First-principles data

With r²SCAN, we obtain for CdHgSSe (Pmm2, orthorhombic) ((001) in-plane biaxial strain of +3.6%) a volume of 27.8 Å³ per atom.

With PET-MAD-S 1.6 (machine-learned potential), we obtain for AsGa4AlN6 (P3m1, trigonal) a volume of 11.9 Å³ per atom.

With PET-MAD-S 1.6 (machine-learned potential), we obtain for Cs2CdHgH6 (Fm-3m, cubic) a volume of 15.6 Å³ per atom.

With PET-MAD-S 1.6+D3(BJ) (machine-learned potential), we obtain for Mo4S7Se (Cm, monoclinic) a volume of 18.2 Å³ per atom.

Calculations on Cd5ZnS6 (P3m1, trigonal) with Stillinger-Weber (force field) yield a volume of 23.9 Å³ per atom.

With GGA-PBEsol, we obtain for PbAl2ZrO6 (Imm2, orthorhombic) a volume of 10.5 Å³ per atom.

With LDA, we obtain for Si5GeN8 (Cc, monoclinic) a volume of 10.5 Å³ per atom.

Calculations on YbGeP2 (P3m1, trigonal) (external pressure of 1 GPa) with PET-OMat-S (machine-learned potential) yield a volume of 24.9 Å³ per atom.

With GGA-PBE, we obtain for CaZn2Sb2 (P-3m1, trigonal) ((0001) in-plane biaxial strain of -1.5%) a volume of 25.9 Å³ per atom. When unstrained CaZn2Sb2 (P-3m1) is measured, the volume is 25.50 Å³/atom (diffraction).

With GGA-PBE, we obtain for NbRu3O8 (R-3, rhombohedral) a volume of 10.0 Å³ per atom.

With GGA-PBE, we obtain for rutile NiF2 (P42/mnm, tetragonal) a volume of 11.5 Å³ per atom. Experimentally, it has a volume of 11.12 Å³/atom (diffraction).

Calculations on TiSiC2 (P63mc, hexagonal) with PET-OMat-S (machine-learned potential) yield a volume of 11.9 Å³ per atom.

Calculations on Li2InPb (Fm-3m, cubic) with GGA-PBE yield a volume of 21.4 Å³ per atom.

Calculations on ScInGaAlO6 (R3) (+3% biaxial strain in the (0001) plane) with PET-OMAD-S (machine-learned potential) yield a volume of 10.8 Å³ per atom.

Calculations on YTaO4 (P-4m2, tetragonal) with GGA-PBE yield a volume of 11.7 Å³ per atom. In the lab, YTaO4 (P2/c) shows a volume of 12.21 Å³/atom (diffraction).

With r²SCAN+D3(BJ)-ATM, we obtain for Ti3Mo3C2N4 (P-3m1, trigonal) a volume of 10.1 Å³ per atom.